Ba2HgS5 (space group Pnma) | r2SCAN+rVV10, corrected for spin-orbit coupling | calculated band gap: 1.89 eV
perovskite BaZrS3 (space group Pnma) | vdW-DF2 | calculated band gap: 1.21 eV; vs measured: band gap = 1.85 eV (distorted perovskite, ceramic, optical measurement)
CsSc(SeO3)2 (space group Pnma), on the r2SCAN structure | G₀W₀@PBE | calculated band gap: 6.98 eV; vs measured: optical gap = 5.2 eV (298 K, UV-vis diffuse reflectance)
La2MgTiO6 (space group P2_1/c), on the r2SCAN structure | CAM-B3LYP | calculated band gap: 8.10 eV